Simulation summary

formula & space group & system & method & remark & result & expt. \\
\hline
Bi$_{2}$Hg$_{2}$Te$_{3}$ & #164 & - & r2SCAN+rVV10 & - & density ρ 8.36 g/cm^3; decomposition energy ΔE$_{d}$ (compound minus competing phases) 53 meV per atom; E$_{coh}$ 2.15 eV atom⁻¹; density of states at the Fermi level 0.02 per eV per atom & - \\
Sr$_{3}$MnRuO$_{7}$ & #107 & - & r2SCAN & the magnetic order is undecided & magnetic moment per atom 0.00 μB per atom & - \\
Be6Fe2O9 & Cm & - & r2SCAN+U & - & maximum local magnetic moment 3.57 Bohr magnetons; magnetization 0.00 T; energy change from FM to the most stable non-FM ordering -330.5 meV per magnetic atom & - \\
LiAgTe$_{2}$F$_{10}$ & #2 & - & HSE06+D3 & - & volume per atom 15.0 Å^3/atom & - \\
calcium zirconate & #148 & - & HSE06 & - & computed minimum vertical gap between the valence and conduction bands 6.55 eV & - \\
Ba$_{2}$MgCd$_{3}$Sb$_{4}$ & #156 & - & PBE & - & ΔH$_{f}$ -0.62 eV atom⁻¹ & - \\
SrBrCl & P3m1 & - & HSE06+D3 & - & volume per atom 32.6 Å^3/atom & - \\
cobalt oxyhydroxide & #31 & - & r2SCAN & - & density ρ 5.62 g/cm^3; decomposition energy ΔE$_{d}$ (compound minus competing phases) 15 meV per atom; E$_{coh}$ 4.42 eV atom⁻¹ & CoO(OH) (NaHF2 type, R-3m): density 4.92 g/cm³ (X-ray density, X-ray powder diffraction) \\
Mn$_{3}$F$_{8}$ & #3 & - & r2SCAN+U & - & density ρ 3.67 g/cm^3; decomposition energy ΔE$_{d}$ (compound minus competing phases) 24 meV per atom & - \\
PbS & Pnma & - & HSE06 & - & computed minimum vertical gap between the valence and conduction bands 1.75 eV & PbS (rocksalt, Fm-3m): smallest direct gap 0.41 eV (300 K) \\
Tl2HgGeTe4 & I-42m & - & HSE06 & - & computed minimum vertical gap between the valence and conduction bands 0.90 eV & - \\
ScInF6 & Imma & - & r2SCAN & - & volume per atom 20.8 Å^3/atom & - \\
CsMgSbAs & #139 & - & r2SCAN+rVV10 & - & volume per atom 33.5 Å^3/atom & - \\
NaInTe$_{2}$ & #140 & - & r2SCAN+rVV10 & - & energy released on O$_{2}$ uptake 4.93 eV per molecule; O$_{2}$ uptake by weight in the first reaction step 4.7 % & - \\
copper strontium tin selenide & #40 & - & r2SCAN+rVV10 & - & ΔH$_{f}$ -0.83 eV atom⁻¹ & - \\
indium(I) chloride & #63 & - & r2SCAN & - & electronic contribution to the dielectric constant from r2SCAN 6.39 & - \\
Mn$_{2}$TlAsTe & #107 & - & HSE06 & - & volume per atom 27.6 Å^3/atom & - \\
CrVMoO6 & P42nm & - & r2SCAN & the magnetic order is undecided & maximum local magnetic moment 2.35 Bohr magnetons; magnetization 0.63 T; abs((N_↑ − N_↓)/(N_↑ + N_↓)) at E$_{F}$ 100 %; energy change from FM to the most stable non-FM ordering 1 meV per magnetic atom & - \\
BaLaMgTaO$_{6}$ & #11 & - & HSE06 & - & computed energy band gap 5.62 eV & - \\
LiLaTi$_{2}$O$_{6}$ & #47 & element: Li & r2SCAN & - & average binding energy of interstitial Li 0.98 eV atom⁻¹; average Li intercalation voltage 0.98 V; ΔV/V$_{0}$ on Li insertion 3.9 %; E$_{hull}$ of the Li-filled phase (that phase excluded from the hull) 62 meV per atom; maximum strain on full Li insertion 2.8 % & - \\
Li$_{3}$PrAs$_{2}$ & #164 & - & HSE06 & 4f levels left out & computed minimum vertical gap between the valence and conduction bands 1.30 eV & - \\
Rb$_{3}$PdH$_{3}$ & #127 & - & r2SCAN & - & magnetic moment per atom 0.00 μB per atom & - \\
TaRuP & #189 & non-spin-polarized & r2SCAN & - & volume per atom 14.0 Å^3/atom & - \\
EuMg$_{2}$Pd & #63 & - & PBE & - & density ρ 5.31 g/cm^3; decomposition energy ΔE$_{d}$ (compound minus competing phases) -19 meV per atom; E$_{coh}$ 2.66 eV atom⁻¹; density of states at the Fermi level 0.74 per eV per atom & - \\
RhPS & #198 & - & HSE06 & - & computed energy band gap 2.23 eV & - \\
MgBe$_{3}$SiC$_{3}$ & #11 & compare: mixture & RPBE & - & bandgap computed using the RPBE functional 1.59 eV & - \\
BaCaAu$_{2}$Ge$_{2}$ & #164 & - & PET-OMat, quasi-harmonic to first order (on a structure that the potential relaxed and DFT didn't) & - & orientationally averaged coefficient of linear thermal expansion α at 300 K from a machine-learned interatomic potential 16.4 ppm/K; Grüneisen parameter γ at 300 K (MLIP) 1.56; a-axis CTE at 300 K (MLIP) 9.7 ppm/K; linear thermal expansion coefficient along the b axis at 300 K from a machine-learned potential 9.7 ppm/K; thermal expansion coefficient along the c axis at 300 K from a machine-learned potential 30.0 ppm/K & - \\
Ba2HfReO6 & P4/mmm & - & r2SCAN & - & maximum local magnetic moment 1.27 Bohr magnetons; magnetization 0.23 T & - \\
Ni$_{2}$OF$_{3}$ & #38 & - & HSE06 & - & maximum local magnetic moment 1.82 Bohr magnetons; magnetization 0.00 T; energy change from FM to the most stable non-FM ordering -16 meV per magnetic atom & - \\
BaCrO$_{2}$ & #123 & - & r2SCAN+U+rVV10 & - & maximum local magnetic moment 2.86 Bohr magnetons; magnetization 0.00 T; energy change from FM to the most stable non-FM ordering -185 meV per magnetic atom & - \\
Cu3TeS3Cl & R3m & - & r2SCAN & - & volume per atom 20.0 Å^3/atom & volume 20.34 Å³/atom (293 K, diffraction) \\
Pd15P2 & R-3 & - & r2SCAN & - & ΔH$_{f}$ -0.27 eV atom⁻¹ & - \\